InAl7N5As3 (space group Pm) was studied in DFT (LDA), where its formation energy equals -0.76 eV per atom.
Within v2-sregTM, SnSi₂Ge₃ (space group Imm2) is found to have an effective mass of electrons of 0.27 mₑ.
TiPt₂O₆ (space group P-31m) was studied in PET-OMat-S (machine-learned potential), where its lowest optical phonon frequency at Γ (imaginary shown as negative) equals 145.7 1/cm, its average κL at 300 K equals 22.38 W/m-K, its lattice thermal conductivity κ⊥ (normal to c) at 300 K equals 25.92 W/m-K, its lattice contribution to the c-axis thermal conductivity at 300 K equals 15.30 W/m-K and its directionally averaged lattice thermal conductivity at 300 K without isotope scattering equals 22.63 W/m-K.
Ta₃Nb₂Rh (space group P4/mmm) was studied in DFT-HSE06, where its formation energy equals -0.25 eV per atom.
ordered AuBr₀.₅I₀.₅ (space group P-42₁m) (+0.5% [110] uniaxial strain) was studied in PET-MAD-S 1.6+D3(BJ) (machine-learned potential), where its lowest optical phonon frequency at Γ (imaginary shown as negative) equals 21.43 1/cm.
Measurements on Ba2MnTeO6 (Fm-3m) find a volume of 13.82 Å³/atom (2 K, diffraction). Ba2MnTeO6 (space group Fm-3m) was studied in MACE-MPA-0 (machine-learned potential) (remark: not the ground state), where its volume equals 14.5 A^3/atom.
As measured, BaSnO3 (Pm-3m) has a volume of 13.87 Å³/atom (diffraction). cubic barium stannate (space group Pm-3m) was studied in DFT-PBEsol, where its volume equals 14.0 A^3/atom.
Experimentally, InPd (Pm-3m) has a formation enthalpy of -122.8 kJ/mol (powder, 320 K, liquid-tin solution calorimetry). Within DFT-HSE06, InPd (space group P6₃/mmc) is found to have a formation energy of -0.60 eV per atom.